LDA run on MnCrGe₂ (No. 225) (remark: without LO-TO splitting) finished: top optical phonon = 237 cm-1
PBE run on Rb₂PdC₂ (No. 164), -1.5% equibiaxial strain in (0001) (remark: without LO-TO splitting) finished: top optical phonon = 1830 cm-1; vs expt.: unstrained Rb2PdC2 (P-3m1): highest zone-centre phonon 1842 cm⁻¹ (powder, Raman)
PBEsol run on KTlAl2Cl8 (Cmmm) (remark: without LO-TO splitting) finished: top optical phonon = 388 cm-1
r2SCAN run on In₃PAs₂ (No. 25) (remark: without LO-TO splitting) finished: top optical phonon = 321 cm-1
PBEsol run on wurtzite AlP, -1% equibiaxial strain in (0001) (remark: without LO-TO splitting) finished: top optical phonon = 442 cm-1
PET-OMat-S (machine-learned potential) run on NbBSi₂ (No. 160) (remark: doubtful: it relaxed to a cell whose proportions differ from the given one's by over 8%; without LO-TO splitting) finished: top optical phonon = 575 cm-1
MACE-MPA-0+D3(BJ) (machine-learned potential) run on ordered HgSe₀.₄Te₀.₆ (No. 8) (remark: without LO-TO splitting) finished: top optical phonon = 154 cm-1
MACE-MPA-0 (machine-learned potential) run on Hf₂Si₃C₅ (No. 160) (remark: without LO-TO splitting) finished: top optical phonon = 915 cm-1
GFN1-xTB (tight binding) run on cubic TiC, ε_[001] = +1%, uniaxial (remark: without LO-TO splitting) finished: top optical phonon = 389 cm-1
PBE run on ordered In₀.₅Al₀.₅As₀.₂₅Sb₀.₇₅ (No. 25) (remark: without LO-TO splitting) finished: top optical phonon = 317 cm-1
LDA run on wurtzite BP, +1% biaxial strain parallel to (0001), zero out-of-plane strain (remark: without LO-TO splitting) finished: top optical phonon = 804 cm-1; vs expt.: unstrained BP (zinc blende, F-43m): highest zone-centre phonon 794 cm⁻¹ (300 K, Raman scattering)
PET-OMat-S (machine-learned potential) run on ordered Ta₀.₅Nb₀.₅Ru (No. 123), -3.6% equibiaxial strain in (001) (remark: without LO-TO splitting) finished: top optical phonon = 198 cm-1
rev-vdW-DF2 run on ZrSnS₄, two-dimensional crystal, in-plane uniaxial ε = +1.6%, ⊥ shortest lattice translation (remark: without LO-TO splitting) finished: top optical phonon = 335 cm-1
PBE run on NbRu2Al (Fm-3m) (remark: without LO-TO splitting) finished: top optical phonon = 296 cm-1
PBE run on FeB-type TiSi (Pnma), +2% uniaxial strain along [001] (remark: without LO-TO splitting) finished: top optical phonon = 445 cm-1
LDA run on ScTaAl₂As₂ (No. 22) (remark: without LO-TO splitting) finished: top optical phonon = 404 cm-1
GFN1-xTB (tight binding) run on CuPt-ordered GaAlAs2 (R3m), +3.6% uniaxial strain along [0001] (remark: without LO-TO splitting) finished: top optical phonon = 315 cm-1
revPBE run on GaAs, ε = -4.5% along [111], all other strain components zero (remark: without LO-TO splitting) finished: top optical phonon = 273 cm-1; vs expt.: unstrained GaAs (F-43m): highest zone-centre phonon 267.5 cm⁻¹ (zone-centre TO phonon)
PBE run on IrSi (P213) (remark: without LO-TO splitting) finished: top optical phonon = 339 cm-1
PET-OMat-S (machine-learned potential) run on Ag₃In₅ (No. 38) (remark: without LO-TO splitting) finished: top optical phonon = 156 cm-1
SevenNet-l3i5 (machine-learned potential) run on WRe (No. 65), -2% equibiaxial strain in (100) (remark: without LO-TO splitting) finished: top optical phonon = 223 cm-1
PBE run on Ba₂PbSn₃O₉ (No. 123) (remark: without LO-TO splitting) finished: top optical phonon = 693 cm-1
PET-OMat-S+D3(BJ) (machine-learned potential) run on chalcopyrite LiInTe₂ (No. 122) (remark: without LO-TO splitting) finished: top optical phonon = 344 cm-1
SevenNet-0 (machine-learned potential) run on VRh₃ (No. 221) (remark: without LO-TO splitting) finished: top optical phonon = 186 cm-1